First-principles data

revPBE run on tetragonal Pb4TeSSe2 [No. 99], 1 + 1 superlattice (remark: doubtful: it includes the strain energy of another functional's geometry) finished: formation energy = -0.5 eV atom⁻¹
PBE run on Cs2Na2TeS [P21/m], 2 + 2 superlattice finished: formation energy = -1.0 eV atom⁻¹
optB88-vdW run on tetragonal Ru2ZnGe [No. 123] finished: formation energy = 0.0 eV atom⁻¹
PBEsol run on trigonal ZrTiCl2F2 [No. 164], 2 + 2 superlattice (remark: doubtful: it includes the strain energy of another functional's geometry) finished: formation energy = -1.9 eV atom⁻¹
PET-OMat-S (machine-learned potential) run on cubic HfCo2 [No. 227] finished: formation energy = -0.4 eV atom⁻¹; vs lab value: formation enthalpy = -118.2 kJ/mol (298 K, direct synthesis calorimetry)
r2SCAN run on chalcopyrite ZnSnAs2 [No. 122] finished: formation energy = -0.3 eV atom⁻¹; vs lab value: formation enthalpy = -0.152 eV/atom
LDA run on InGaS2, sheet finished: formation energy = -0.6 eV atom⁻¹
AM05 run on trigonal In2AlGaO6 [No. 164], 2 + 2 superlattice (remark: doubtful: it includes the strain energy of another functional's geometry) finished: formation energy = -2.0 eV atom⁻¹
revPBE run on In4AlGaSb6 [P3m1], 1 + 1 superlattice (remark: doubtful: it includes the strain energy of another functional's geometry) finished: formation energy = -0.2 eV atom⁻¹
r2SCAN run on monoclinic Al3Ga3As2Sb4 [No. 6], 1 + 1 superlattice finished: formation energy = -0.3 eV atom⁻¹
MACE-MPA-0 (machine-learned potential) run on InBN2 [P3m1] finished: formation energy = 0.1 eV atom⁻¹
PBE run on Mg2Zn2S2SeTe [P1], 2 + 2 superlattice finished: formation energy = -0.9 eV atom⁻¹
PBEsol run on perovskite CsCdF3 finished: formation energy = -2.5 eV atom⁻¹
PBE run on trigonal MgScAu6 [No. 164], 2 + 2 superlattice finished: formation energy = -0.5 eV atom⁻¹
optB88-vdW run on tetragonal Y2TaNbO8 [No. 115], 2 + 2 superlattice (remark: doubtful: it includes the strain energy of another functional's geometry) finished: formation energy = -3.4 eV atom⁻¹
PBEsol run on Bi2FeRuO6 [R3], 1 + 1 superlattice finished: formation energy = -1.2 eV atom⁻¹
PET-OMat-S (machine-learned potential) run on hexagonal HfNbN2 [No. 187] finished: formation energy = -1.4 eV atom⁻¹
SevenNet-0 (machine-learned potential) run on NiAgCu2 [I4/mmm] finished: formation energy = 0.1 eV atom⁻¹
r2SCAN+rVV10 run on trigonal HfTiNb2C2N2 [No. 156], 1 + 1 superlattice finished: formation energy = -1.3 eV atom⁻¹
PBE run on triclinic CoCuAs2P2 [No. 2], 2 + 2 superlattice finished: formation energy = -0.1 eV atom⁻¹
r2SCAN+D3(BJ) run on trigonal SnSTe [No. 156] (remark: doubtful: it includes the strain energy of another functional's geometry) finished: formation energy = -0.3 eV atom⁻¹
SevenNet-0 (machine-learned potential) run on monoclinic In4AsPSb2 [No. 7], 2 + 2 superlattice finished: formation energy = -0.1 eV atom⁻¹
PBEsol run on monoclinic Cd4Zn2Se3S3 [No. 6], 1 + 1 superlattice finished: formation energy = -0.6 eV atom⁻¹
PBE+D3(BJ) run on trigonal NbWSe2Te2 [No. 156] finished: formation energy = -0.5 eV atom⁻¹